LDA predicts that AlN₂Sc (R3m) (+2% equibiaxial strain in (0001)) has a cell volume per atom of 12.3 Å³/atom.
rev-vdW-DF2 gives HfIr₂Mg (Fm3̄m) an average DOS within approximately ±0.2 eV of the Fermi level of 0.118 states/eV per atom.
SCAN gives LiNOTi (Pmmn) (remark: doubtful: it includes the strain energy of another functional's geometry) a ΔHf of -2.30 eV/atom.
BLYP gives Ag₄GeZn₄ (I4/mmm) an average DOS within approximately ±0.2 eV of the Fermi level of 0.269 states/eV per atom.
r2SCAN gives Hf₃SSe₂Te₃ (P3m1) ((0001) in-plane biaxial strain of -4.5%, no out-of-plane cell relaxation) an average DOS within approximately ±0.2 eV of the Fermi level of 0.221 states/eV per atom.
r2SCAN predicts that Mo₂Si₃Ti (Amm2) (+1.5% [010] uniaxial strain, lateral dimensions fixed) (remark: without LO-TO splitting) has a highest optical phonon frequency at Γ of 394 1/cm.
optB86b-vdW predicts that Ag₂GaInS₄ (I4̄) has a calculated electronic band gap of 0.68 eV.
r2SCAN gives Mg₅S₄Te (I4̄m2) ((001) in-plane biaxial strain of +2%, no out-of-plane cell relaxation) (remark: without LO-TO splitting) a highest optical phonon frequency at Γ of 371 1/cm.
SCAN+rVV10 gives MnPt₅ (Cmmm) (-2% equibiaxial strain in (010)) an average DOS within approximately ±0.2 eV of the Fermi level of 0.738 states/eV per atom, a spin polarization P close to the Fermi level of 20.11 % and a largest atomic spin magnetic moment of 4.083 μ_B.
PET-OMat-S (machine-learned potential) gives MoRuTi₂ (Fm3̄m) a lowest zone-center optical phonon frequency (negative if imaginary) of 165.6 1/cm.
PBEsol gives Cd2SSe (P63mc) a ΔHf of -0.60 eV/atom.
LDA predicts that AgAuTe2 (P3m1) has an average DOS within approximately ±0.2 eV of the Fermi level of 0.657 states/eV per atom and an average electron speed at the Fermi level of 5.837 10⁵ m/s.
r2SCAN gives NaNbS₂ (P6̄m2) a cell volume per atom of 17.9 Å³/atom. In experiments on NaNbS2 (P63/mmc), the volume is 17.81 Å³/atom (diffraction).
r2SCAN+rVV10 gives Al₂CO (R3̄m) a ΔHf of -1.47 eV/atom.
r2SCAN gives Ga₄LaMg₂Ni₄Y (C2/m) an average DOS within approximately ±0.4 eV of the Fermi level of 0.561 states/eV per atom, a max. Γ phonon freq. (computed cell) of 318.6 1/cm and a mixing enthalpy with respect to P3̄m1 MgLaNi₂Ga₂ and P3̄m1 MgYNi₂Ga₂ of 5.815 meV per atom.
MS-PBEl gives LuB (P21/m) a cell volume per atom of 16.5 Å³/atom.
r2SCAN+D3(BJ)-ATM predicts that Cs₅CuO₂Te (P4/mmm) (remark: doubtful) has a ⟨ε∞⟩ of 3.524 and a long-wavelength index of refraction (isotropic average) of 1.877.
r2SCAN predicts that ZnSc2Hf (P4/mmm) (on the lattice of MgSc2Hf) has a basal-plane ρe-ph at 300 K of 67.83 μΩ-cm, a c-axis electron-phonon resistivity at 300 K of 139.0 μΩ-cm, an electron-phonon coupling parameter of 0.635 and an electron MFP at 300 K of 2.271 nm.
PBEsol predicts that CrB-type SiSr (remark: doubtful) has an average electron speed at the Fermi level of 3.775 10⁵ m/s.
r2SCAN gives Ta4Rh3Au5 (Cm) a ΔHf of -0.21 eV/atom.
rev-vdW-DF2 gives Au₃InSb₂ (I4/mmm) (strained +5.4% in shear between [100] and [001]) an average DOS within approximately ±0.2 eV of the Fermi level of 0.461 states/eV per atom, an energy relative to the unstrained structure of 0.748 meV per atom and a shear component of the stress tensor of 0.212 GPa.
r2SCAN gives GeNi₂Ti (P6₃/mmc) a basal-plane ρe-ph at 300 K of 30.49 μΩ-cm, a c-axis electron-phonon resistivity at 300 K of 105.7 μΩ-cm, an electron-phonon coupling parameter of 0.447 and an electron MFP at 300 K of 5.492 nm.
r2SCAN+D3(BJ)-ATM predicts that LaO₆SbZr (P312) has a static k value of 17.8.
HSE06 gives AgAuCaSr (Amm2) a calculated electronic band gap of 0.00 eV.